Calculated properties

niobium chromium carbide Nb3CrC4 in Pm-3m by SCAN+rVV10 => calculated band gap 0.00 eV
indium aluminum nitride InAl3N4 in P3m1, +1.6% equibiaxial strain in (0001) by HSE06 => calculated band gap 2.68 eV
Pt7Cu in Fm-3m by OFR2 => calculated band gap 0.00 eV
GeSiO4 in Cmmm by HSE06 => calculated band gap 5.26 eV
intermetallic Ti2NbMg in P4/mmm, fixed Ti2NbIn cell by LDA => calculated band gap 0.00 eV
intermetallic Nb6Cu3Ag in Amm2, -2.25% equibiaxial strain in (010) by HSE06 => calculated band gap 0.00 eV
BaSr2CaSe4 in P2/m by r2SCAN+D3(BJ)-ATM => calculated band gap 2.47 eV
lanthanum ruthenium germanide LaRuGe2 in R-3m by HSE06 => calculated band gap 0.00 eV
Y2Cu3Zn in Cm by PBEsol => calculated band gap 0.00 eV
Li2Ba2SbBi in P-6m2 by HSE06 => calculated band gap 1.19 eV
Rb4HCl2Br in P2/m, [100] axis strained by +1%, remaining dimensions unchanged by r2SCAN => calculated band gap 3.92 eV
strontium scandium indium oxide Sr2Sc3InO8 in Cm, (100)-plane biaxial strain: +2.25%, cell clamped out of plane by HSE06 => calculated band gap 4.78 eV
Mo2S2SeTe in Cm, -2% equibiaxial strain in (100) by HSE06+D3(BJ) => calculated band gap 1.00 eV
GeSiC2 in P-6m2, +1.5% [1-100] uniaxial strain by GFN1-xTB (tight binding) (remark: doubtful: it relaxed to a cell whose proportions differ from the given one's by over 8%) => calculated band gap 1.97 eV
titanium gold tin carbide Ti4AuSnC2 in P-6m2 by PBEsol+DMFT => calculated band gap 0.00 eV
Heusler MnFe2Si by PBEsol+SOC => calculated band gap 0.00 eV
CaTiZnGa in F-43m, on the lattice of CaScZnGa by HSE06 => calculated band gap 0.00 eV
barium lanthanum niobium oxide Ba2LaNbO6 in C2/m, +1% [010] uniaxial strain by LDA => calculated band gap 3.08 eV
CoNiGeSi3 in R3m by PBEsol => calculated band gap 0.00 eV
TiMoS3Se in P3m1 by r2SCAN => calculated band gap 0.00 eV
rhodium copper germanide Rh2CuGe in Fm-3m by HSE06 => calculated band gap 0.00 eV
intermetallic ScCdGaAl in Pmmm by HSE06 => calculated band gap 0.00 eV
Ca2OS in R-3m by PBEsol => calculated band gap 2.06 eV
intermetallic HfNb5Pd2 in Immm, -1% equibiaxial strain in (100) by HSE06 => calculated band gap 0.00 eV
In2GaAlSbP3 in Pm by LDA => calculated band gap 0.33 eV
silver aluminum oxide AgAlO2 in P6_3/mmc by HSE06 => calculated band gap 2.91 eV; vs measured: AgAlO2 (β, cristobalite type): band gap 2.95 eV
CsSiTe3 in P-1 by HSE06 => calculated band gap 1.81 eV
Ti3AlN2 in P63/mmc by AM05 => calculated band gap 0.00 eV
wurtzite InP in P6_3mc, -2.4% equibiaxial strain in (11-20) by HSE06 => calculated band gap 1.58 eV; vs measured: InP (P63mc): band gap 1.42 eV (nanostructure, 300 K, photoluminescence)
GeSi7 in P-43m, [111] axis strained by +2.4%, remaining dimensions unchanged by B1WC => calculated band gap 1.00 eV
YScNi2Al4 in Amm2 by HSE06 => calculated band gap 0.00 eV
CdGe2I6 in C2/m by r2SCAN+rVV10+SOC => calculated band gap 2.19 eV